DFT results

Calculations on CoGa$_{2}$Se$_{4}$ (space group I$\bar{4}$2m) with r²SCAN yield a bulk modulus of 46 GPa.
Calculations on SnPtO$_{4}$ (space group Fdd2) with GGA-PBEsol yield a bulk modulus of 90 GPa.
With MACE-MPA-0 (machine-learned potential), we obtain for LaZrCo$_{2}$ (space group P4/mmm) a bulk modulus of 99 GPa.
With PET-OMat-S (machine-learned potential), we obtain for HfNiTi$_{2}$Si$_{4}$ (space group Pm) a bulk modulus of 115 GPa.
With PET-MAD-S 1.6 (machine-learned potential), we obtain for KNaCdSn (space group F$\bar{4}$3m) a bulk modulus of 25 GPa.
With HSE, we obtain for V$_{3}$W$_{5}$ (space group Im$\bar{3}$m) a bulk modulus of 288 GPa.
With r²SCAN, we obtain for indium phosphate (space group I4$_{1}$/amd) a bulk modulus of 163 GPa. Experimentally, InPO4 (Cmcm) has a bulk modulus of 97 GPa (powder, synchrotron XRD in a diamond anvil cell).
Calculations on LiHgN (space group R3m) with PET-OMat-S (machine-learned potential) yield a bulk modulus of 35 GPa.